Measurements on NbMnP (Pnma) find a = 6.182, b = 3.557, c = 7.219 Å (single crystal, 293 K, single-crystal X-ray diffraction, on the paper's own axes). According to DFT-PBE, NbMnP (space group Pnma) has a length of lattice vector a of 6.163 Å, a lattice constant b of 3.580 Å, a c-axis length of 7.145 Å, a crystallographic density Dx of 7.534 g cm⁻³ and a mean nearest-neighbor separation of 2.393 Å.
According to DFT-PBE, tetragonal CeBa2NbO6 (space group P4/mmm) has a largest local spin magnetic moment μ_spin of 0.293 Bohr magnetons.
According to DFT-PBE, rhombohedral NaZrS2 (space group R3m) has an average DOS within approximately ±0.2 eV of the Fermi level of 0.415 states/eV per atom, an average Fermi velocity of 4.800 10⁵ m/s, a G_VRH of 30.64 GPa, a Young's modulus (Voigt–Reuss–Hill average) of 78.45 GPa, a C11 of 117.5 GPa and a C12 of 36.84 GPa.
At the WC level, trigonal ordered ReSe1.5Te0.5 (space group P-3m1) shows an average DOS within approximately ±0.4 eV of the Fermi level of 0.731 states/eV per atom.